Computed values

PBE+D3 gives O_N in Ge3N4 (germanium nitride) (I-43d, #220) (1 in 16) (remark: doubtful: it includes the strain energy of another functional's geometry) a substitutional energy of -0.61 eV.

HSE06@PBE gives cubic barium zirconate a calculated maximum gap around the Fermi energy of 4.979 eV and a calculated E_LUMO − E_HOMO of 4.979 eV. Experiment gives it a band gap of 5.0 eV (perovskite, powder, optical spectroscopy).

PBEsol gives the (110) surface plane of Ni2Au3Al3 (P4mm, #99) (9.2 Å film) an average distance from each atom to its closest neighbor of 2.529 Å, a height difference between the highest and lowest nuclei in the film of 7.304 Å and a minimum atomic pair distance r_min of 2.381 Å.

PBEsol predicts that Zn4Se3S (Cm, #8) has a formation energy referenced to the P63mc phases of ZnSe and ZnS of 7.973 meV per atom.

r²SCAN+D4 gives the (11-20) surface of HgMgSeTe (R3m) (13.5 Å film) (remark: doubtful: it includes the strain energy of another functional's geometry) a surface energy per unit area of 0.33 J m⁻².

PET-OMAD-S (machine-learned potential) predicts that Sb substituting for Ge (5-fold site) in LaIrGe3 (I4mm) (1 in 15) has a substitutional energy of 0.36 eV.

revPBE predicts that the (010) surface plane of orthorhombic nickel germanide (Pnma, #62) (3.5 Å film) (remark: doubtful: it includes the strain energy of another functional's geometry) has a surface energy per unit area of 1.04 J m⁻².

PBEsol gives LuH2 (I4/mmm) (under -2% of biaxial strain in the (001) plane) a unit-cell edge length a of 3.439 Å and a lattice parameter c of 5.048 Å.